{"compound": "EuAu", "space_group": "#63", "system": "+1.6% (001) biaxial strain, out-of-plane dimension fixed", "method": "r2SCAN meta-GGA", "total magnetic moment per atom [Bohr magnetons per atom]": 3.64}
{"compound": "manganese aluminium boride MAB phase", "system": "(001) in-plane biaxial strain of +1.2%", "method": "TASK", "total magnetic moment per atom [Bohr magnetons per atom]": 0.97}
{"compound": "Hf₂Fe₇", "space_group": "#12", "system": "applied [100]–[010] shear of +3.38%", "method": "N12", "total magnetic moment per atom [Bohr magnetons per atom]": 1.49}
{"compound": "Ta₂VO₆", "space_group": "#136", "system": "+3% (001) biaxial strain, out-of-plane dimension fixed", "method": "EV93", "remark": "not the ground state", "total magnetic moment per atom [Bohr magnetons per atom]": 0.33}
{"compound": "InFeB₂O₆", "space_group": "#148", "system": "parallel magnetic moments", "method": "HSE06 hybrid DFT", "total magnetic moment per atom [Bohr magnetons per atom]": 0.50}
{"compound": "BaLaMn₂S₅", "space_group": "#123", "method": "DFT-LDA", "total magnetic moment per atom [Bohr magnetons per atom]": 0.71}
{"compound": "HfFe2Al", "space_group": "Pm-3m", "method": "DFT (PBEsol)", "total magnetic moment per atom [Bohr magnetons per atom]": 0.07}
{"compound": "Fe₁₄CoNi", "space_group": "#139", "method": "DFT (PBEsol)", "total magnetic moment per atom [Bohr magnetons per atom]": 2.22}
{"compound": "SrMnCl₄", "space_group": "#10", "system": "two-up, one-down spin sequence", "method": "PBEsol+SOC", "total magnetic moment per atom [Bohr magnetons per atom]": 0.28}
{"compound": "CoAu₅", "space_group": "#65", "system": "in the unit cell of CoPt₅", "method": "LAK", "total magnetic moment per atom [Bohr magnetons per atom]": 0.30}
{"compound": "Ti3Cu4", "space_group": "I4/mmm", "system": "-2.4% biaxial strain in the (001) plane", "method": "DFT-LDA", "total magnetic moment per atom [Bohr magnetons per atom]": 0.02}
{"compound": "neptunium(III) bromide (NpBr₃)", "space_group": "#176", "system": "+2.4% (0001) biaxial strain, out-of-plane dimension fixed", "method": "PBEsol+U+SOC", "total magnetic moment per atom [Bohr magnetons per atom]": 0.91}
{"compound": "EuPtGe3", "space_group": "I4mm", "system": "+0.75% shear strain between [100] and [001]", "measured": "unstrained EuPtGe3 (BaNiSn3-type tetragonal, I4mm): saturation moment per atom 1.3 μB (single crystal, in a saturating field, 1.85 K, magnetisation)", "method": "r2SCAN meta-GGA", "total magnetic moment per atom [Bohr magnetons per atom]": 1.36}
{"compound": "MgHf2Ni9", "space_group": "P4/mmm", "method": "DFT (PBEsol)", "total magnetic moment per atom [Bohr magnetons per atom]": 0.07}
{"compound": "FeCo₂Rh", "space_group": "#119", "system": "in the unit cell of FeIr₂Rh", "method": "v2-sregTM", "total magnetic moment per atom [Bohr magnetons per atom]": 1.87}
{"compound": "V₂Pd₃Pt₃", "space_group": "#69", "method": "WC", "total magnetic moment per atom [Bohr magnetons per atom]": 0.30}